Computed values

* Au₂MnSn (space group Fm3̄m): SevenNet-0 (machine-learned potential) (remark: without LO-TO splitting) highest phonon wavenumber at q = 0 (without LO–TO splitting) 103 cm⁻¹
* CuAu-ordered GaInP₂: GFN1-xTB (tight binding) (remark: without LO-TO splitting) highest phonon wavenumber at q = 0 (without LO–TO splitting) 334 cm⁻¹ [lab value: GaInP2 (alloy, F-43m): highest zone-centre phonon 372 cm⁻¹ (infrared transmission)]
* GaN₇Sc₆ (space group Immm): SevenNet-l3i5 (machine-learned potential) (remark: without LO-TO splitting) highest phonon wavenumber at q = 0 (without LO–TO splitting) 632 cm⁻¹
* BrGaS (space group Pmmn), ε_[010] = -3.6%, uniaxial: PBE+D3(BJ) (remark: without LO-TO splitting) highest phonon wavenumber at q = 0 (without LO–TO splitting) 381 cm⁻¹
* GeSn7 (space group P-43m): PW91 (remark: without LO-TO splitting) highest phonon wavenumber at q = 0 (without LO–TO splitting) 192 cm⁻¹
* 1T-Se₂Sn, ε_[112̄0] = +0.5%, uniaxial: PBE+D3(BJ) (remark: without LO-TO splitting) highest phonon wavenumber at q = 0 (without LO–TO splitting) 239 cm⁻¹
* Cl₃Cs₂I₃Pb (space group R3m): SevenNet-l3i5+D3(BJ) (machine-learned potential) (remark: without LO-TO splitting) highest phonon wavenumber at q = 0 (without LO–TO splitting) 234 cm⁻¹
* rock-salt NaCl (space group Fm-3m): r2SCAN+D3(BJ) (remark: without LO-TO splitting) highest phonon wavenumber at q = 0 (without LO–TO splitting) 190 cm⁻¹ [lab value: NaCl (Fm-3m): highest zone-centre phonon 164 cm⁻¹ (film, far-infrared transmission)]
* TlI (space group Fm-3m), -0.5% biaxial strain in the (001) plane: DFT-PBE (remark: without LO-TO splitting) highest phonon wavenumber at q = 0 (without LO–TO splitting) 44 cm⁻¹ [lab value: unstrained TlI (CsCl type, Pm-3m): zone-centre TO phonon 53 cm⁻¹ (infrared absorption)]
* ZrNbN2 (space group P4/mmm), +3.6% biaxial strain in the (001) plane, other dimensions held: DFT-r2SCAN (remark: without LO-TO splitting) highest phonon wavenumber at q = 0 (without LO–TO splitting) 474 cm⁻¹
* Fe₆Ni₅Pt (space group P4/mmm): EAM (force field) (remark: without LO-TO splitting) highest phonon wavenumber at q = 0 (without LO–TO splitting) 298 cm⁻¹
* AlCuRu (space group F4̄3m), biaxially strained by +3% in the (111) plane: PET-MAD-S 1.6 (machine-learned potential) (remark: without LO-TO splitting) highest phonon wavenumber at q = 0 (without LO–TO splitting) 278 cm⁻¹
* Al₂O₆SnSr (space group R32): rigid-ion Morse (force field) (remark: without LO-TO splitting) highest phonon wavenumber at q = 0 (without LO–TO splitting) 877 cm⁻¹
* Co₃IrSi₄ (space group R3): DFT-PBEsol (remark: without LO-TO splitting) highest phonon wavenumber at q = 0 (without LO–TO splitting) 433 cm⁻¹
* AuCl₃Li₂ (space group P3̄m1): PET-OMAD-S (machine-learned potential) (remark: without LO-TO splitting) highest phonon wavenumber at q = 0 (without LO–TO splitting) 384 cm⁻¹
* CdNa₂O₄Si (space group C222₁): MACE-MPA-0 (machine-learned potential) (remark: without LO-TO splitting) highest phonon wavenumber at q = 0 (without LO–TO splitting) 877 cm⁻¹
* Al₂AsP (space group F4̄3m): GFN1-xTB (tight binding) (remark: without LO-TO splitting) highest phonon wavenumber at q = 0 (without LO–TO splitting) 388 cm⁻¹
* SiSn (space group Pmma): GFN1-xTB (tight binding) (remark: without LO-TO splitting) highest phonon wavenumber at q = 0 (without LO–TO splitting) 459 cm⁻¹
* NiSi (space group Pmmn), -4.5% [001] uniaxial strain, lateral dimensions fixed: DFT-PBEsol (remark: without LO-TO splitting) highest phonon wavenumber at q = 0 (without LO–TO splitting) 503 cm⁻¹ [lab value: NiSi (Pnma): highest zone-centre phonon 398 cm⁻¹ (film, Raman scattering at room temperature)]
* Hf₂KO₆Sc (space group Amm2): SevenNet-l3i5 (machine-learned potential) (remark: without LO-TO splitting) highest phonon wavenumber at q = 0 (without LO–TO splitting) 777 cm⁻¹
* HfW4C5 (space group R-3m): PET-OMat-S (machine-learned potential) (remark: without LO-TO splitting) highest phonon wavenumber at q = 0 (without LO–TO splitting) 678 cm⁻¹
* Al₃InN₄ (space group P3m1), at 6 gigapascals: DFT-PBEsol (remark: without LO-TO splitting) highest phonon wavenumber at q = 0 (without LO–TO splitting) 836 cm⁻¹
* MoTe₄W (space group P6̄m2): LDA+SOC (remark: without LO-TO splitting) highest phonon wavenumber at q = 0 (without LO–TO splitting) 292 cm⁻¹
* AlGaP₂ (space group P4̄m2), -2.25% [110] uniaxial strain, lateral dimensions fixed: DFT-PBE (remark: without LO-TO splitting) highest phonon wavenumber at q = 0 (without LO–TO splitting) 436 cm⁻¹
* zinc blende OZn: WC (remark: without LO-TO splitting) highest phonon wavenumber at q = 0 (without LO–TO splitting) 386 cm⁻¹ [lab value: OZn (P63mc): highest zone-centre phonon 551.7 cm⁻¹ (single crystal, 10 K, inelastic neutron scattering)]
* STeTi, two-dimensional crystal, both in-plane lattice constants changed by +2%: DFT-PBE (remark: without LO-TO splitting) highest phonon wavenumber at q = 0 (without LO–TO splitting) 329 cm⁻¹
* fergusonite NbO₄Y (space group C2/c), ε_[001] = +1.5%, uniaxial: DFT-PBEsol (remark: without LO-TO splitting) highest phonon wavenumber at q = 0 (without LO–TO splitting) 791 cm⁻¹ [lab value: unstrained NbO4Y (M fergusonite (monoclinic), C2/c): highest zone-centre phonon 815 cm⁻¹ (powder, Raman-active modes only, Raman spectroscopy)]
* AsGa₃N₂PSb (space group Cm): MACE-MPA-0 (machine-learned potential) (remark: without LO-TO splitting) highest phonon wavenumber at q = 0 (without LO–TO splitting) 396 cm⁻¹
* Al₃BGa₂Sb₆ (space group P3m1): PET-OMAD-S (machine-learned potential) (remark: without LO-TO splitting) highest phonon wavenumber at q = 0 (without LO–TO splitting) 517 cm⁻¹
* α-B₂Mo: BLYP (remark: without LO-TO splitting) highest phonon wavenumber at q = 0 (without LO–TO splitting) 797 cm⁻¹
* AgInCuSn (space group Pm): DFT-PBE (remark: without LO-TO splitting) highest phonon wavenumber at q = 0 (without LO–TO splitting) 177 cm⁻¹
* AlAsIn₂Sb₂ (space group P3m1), biaxially strained by +1.2% in the (0001) plane: PET-MAD-S 1.6 (machine-learned potential) (remark: without LO-TO splitting) highest phonon wavenumber at q = 0 (without LO–TO splitting) 344 cm⁻¹